Within PBE+D3(BJ), the titanium rhenium selenide TiReSe4 (space group P-6m2) (at 1.5 GPa) is found to have a DOS within ~0.2 eV of EF of 0.707 states/eV per atom, a spin polarization near the Fermi level of 22.98 % and a largest atomic spin magnetic moment of 0.246 μB. Within DFT (PBEsol), the lanthanum ruthenium aluminum oxide La2RuAlO6 (space group Fm-3m) is found to have a DOS within ~0.2 eV of EF of 0.403 states/eV per atom and a spin polarization near the Fermi level of -26.17 %. Within DFT-LDA, CoMnNi (space group P3m1) (remark: doubtful) is found to have a DOS within ~0.2 eV of EF of 1.679 states/eV per atom and a mean Fermi speed of 2.529 10⁵ m/s. Hg3PbSeTe3 (space group P4/mmm) (on the lattice of CdHg3SeTe3) was studied in DFT (PBEsol) (remark: doubtful), where its DOS within ~0.2 eV of EF equals 0.426 states/eV per atom. the scandium titanium oxide ScTi3O4 (space group Cmmm) was studied in rSCAN, where its DOS within ~0.2 eV of EF equals 0.516 states/eV per atom. As measured, unstrained CrNiAs (P-62m) has an ordered moment of 1.25 μB (powder, for Cr, neutron diffraction). Within DFT-LDA, CrNiAs (space group P-62m) (-1.5% uniaxial strain along [11-20]) is found to have a DOS within ~0.2 eV of EF of 0.938 states/eV per atom, a spin polarization near the Fermi level of -15.41 %, a largest atomic spin magnetic moment of 1.318 μB, a strain-induced change in total energy of 1.855 meV/atom and a uniaxial stress (+ tensile, − compressive) of -3.212 GPa. Within r2SCAN meta-GGA, HfVCN (space group I-4m2) (on the lattice of TiHfCN) is found to have a DOS within ~0.2 eV of EF of 0.444 states/eV per atom. intermetallic MnRu (space group Pm-3m) was studied in DFT (PBEsol) (remark: doubtful), where its DOS within ~0.2 eV of EF equals 0.642 states/eV per atom and its mean Fermi speed equals 4.938 10⁵ m/s. ReMoS3Se (space group P3m1) (+1.5% biaxial strain in the (0001) plane, other dimensions held) was studied in r²SCAN+SOC, where its DOS within ~0.2 eV of EF equals 0.464 states/eV per atom. Within DFT (PBEsol), Nb2WCN2 (space group P3m1) (-0.8% uniaxial strain along [0001]) is found to have a DOS within ~0.2 eV of EF of 0.206 states/eV per atom. Within DFT (PBEsol), a 2D slab of cobalt bromide CoBr2 (on the lattice of CoCl2) is found to have a DOS within ~0.2 eV of EF of 1.762 states/eV per atom, a spin polarization near the Fermi level of -76.57 % and a largest atomic spin magnetic moment of 2.287 μB. intermetallic ScHfCu2 (space group P4/mmm) (+0.5% uniaxial strain along [100]) was studied in DFT (PBE), where its DOS within ~0.2 eV of EF equals 1.145 states/eV per atom, its strain-induced change in total energy equals 0.071 meV/atom and its uniaxial stress (+ tensile, − compressive) equals 0.246 GPa. Within MS2, intermetallic Zr3Bi (space group P6_3/mmc) is found to have a DOS within ~0.2 eV of EF of 1.211 states/eV per atom. Within DFT (PBEsol), the tantalum molybdenum boride TaMoB4 (space group Pmmm) is found to have a DOS within ~0.2 eV of EF of 0.388 states/eV per atom. intermetallic W6RhPt (space group P4/mmm) was studied in r2SCAN meta-GGA, where its DOS within ~0.2 eV of EF equals 0.815 states/eV per atom. Within TPSS, the copper indium oxide CuInO2 (space group P4mm) (at 8 GPa) is found to have a DOS within ~0.2 eV of EF of 0.269 states/eV per atom and a mean Fermi speed of 6.067 10⁵ m/s. Si2CGe (space group Cm) was studied in GFN1-xTB (tight binding), where its DOS within ~0.2 eV of EF equals 0.374 states/eV per atom. As measured, unstrained MnAuSb (F-43m) has an ordered moment of 4.2 μB (for Mn). Within DFT (PBEsol), MnAuSb (space group F-43m) (on the lattice of MnPtSb) is found to have a DOS within ~0.2 eV of EF of 0.480 states/eV per atom, a mean Fermi speed of 4.718 10⁵ m/s, a spin polarization near the Fermi level of -41.94 % and a largest atomic spin magnetic moment of 4.003 μB. Ga4NAs2Sb (space group Pmm2) was studied in DFT (PBEsol), where its DOS within ~0.2 eV of EF equals 0.155 states/eV per atom. Within DFT (PBEsol), NiIrGeSi (space group Pmn2_1) is found to have a DOS within ~0.2 eV of EF of 0.182 states/eV per atom. the hafnium tungsten nitride HfWN2 (space group P-6m2) was studied in optB88-vdW, where its DOS within ~0.2 eV of EF equals 0.272 states/eV per atom and its mean Fermi speed equals 2.617 10⁵ m/s. the barium calcium palladium antimonide BaCaPd4Sb4 (space group I4/mmm) was studied in vdW-DF-C09, where its DOS within ~0.2 eV of EF equals 0.365 states/eV per atom. A sheet of NbZrS2Te2 (+1.2% biaxial strain in its plane) was studied in DFT (PBEsol), where its DOS within ~0.2 eV of EF equals 0.607 states/eV per atom, its strain-induced change in total energy equals 2.420 meV/atom and its mean normal membrane stress (tension positive) equals 0.881 N/m. Within r2SCAN meta-GGA, L12 Tl3Y is found to have a DOS within ~0.2 eV of EF of 0.463 states/eV per atom.